DFT (PBE) gives dicalcium cuprate (Ca2CuO3) (#71) (remark: in its own antiferromagnetic order) a net magnetization of 0.0 μB per atom.

revPBE+D3 predicts that magnetite (Fe3O4) (Fd-3m) (remark: D3 may have made this false) has a net magnetization of 0.6 μB per atom. When it is measured, the saturation moment per atom is 0.6 μB (spinel).

DFT-LDA gives siderite (FeCO3) (R-3c) (remark: in its own antiferromagnetic order) a net magnetization of 0.0 μB per atom.

rVV10 predicts that NbCo3 (#186) has a net magnetization of 0.5 μB per atom. In the lab, NbCo3 (C15, Fd-3m) shows a saturation moment per atom of 0.128 μB.

revPBE gives copper aluminate spinel a net magnetization of 0.1 μB per atom.

r2SCANh gives SrFe12O19 (P63/mmc) a net magnetization of 0.6 μB per atom. Measurements on it find a saturation moment per atom of 0.644 μB (magnetoplumbite).

HSEsol predicts that Na2Ti2Sb2O (#139) has a net magnetization of 0.0 μB per atom.

rev-vdW-DF2 gives full-Heusler Mn2VAl a net magnetization of 0.5 μB per atom. In experiments on it, the saturation moment per atom is 0.485 μB (full Heusler, 5 K, magnetisation).

HSEsol predicts that cobalt phosphorus trisulfide (CoPS3) (#12) (remark: in its own antiferromagnetic order) has a net magnetization of 0.0 μB per atom.

AM05 gives CdCl2-type NiCl2 (R-3m) (remark: it relaxed far from the starting structure) a net magnetization of 0.7 μB per atom.

rev-vdW-DF2 predicts that PrRu4P12 (#204) (remark: 4f moments left out) has a net magnetization of 0.0 μB per atom.

optB88-vdW gives D03 trimanganese silicide (remark: in its own antiferromagnetic order) a net magnetization of 0.0 μB per atom.